Calculated properties

1. Ta4CrW3N4 (I4mm, tetragonal), +1.5% biaxial strain in the (001) plane: PBEsol atomic volume 12 A^3/atom
2. LaFeSnN (P4/nmm, tetragonal), spins ferromagnetic: r2SCAN atomic volume 19 A^3/atom
3. CdSrPBr (R3m, rhombohedral): rev-vdW-DF2 atomic volume 28 A^3/atom
4. PuAl (P4/mmm, tetragonal): PBEsol+D3(BJ)-ATM atomic volume 18 A^3/atom
5. C2H6N4O2 (P21/c, monoclinic): r2SCAN+D3(BJ) atomic volume 8 A^3/atom; vs experiment: volume 8.43 Å³/atom (296 K, diffraction)
6. Yb3InC (Pm-3m), -0.5% uniaxial strain along [111]: CHGNet 0.3.0 (machine-learned potential) atomic volume 25 A^3/atom
7. ordered Ga0.625Al0.375Te0.125Se0.875 (P3m1, trigonal), at 6 GPa: HSE06+D3 atomic volume 22 A^3/atom
8. SrHOCl (C2/m, monoclinic): PBEsol atomic volume 18 A^3/atom
9. Ta3Hg (Pm-3n, cubic): LDA atomic volume 17 A^3/atom
10. Ga2B2N3As (P3m1, trigonal): LDA atomic volume 12 A^3/atom
11. BaRhIrSn2 (I-4m2, tetragonal), +1.2% biaxial strain in the (100) plane: r2SCAN atomic volume 25 A^3/atom
12. Fe6BP2 (P-62m), no spin: r2SCAN atomic volume 10 A^3/atom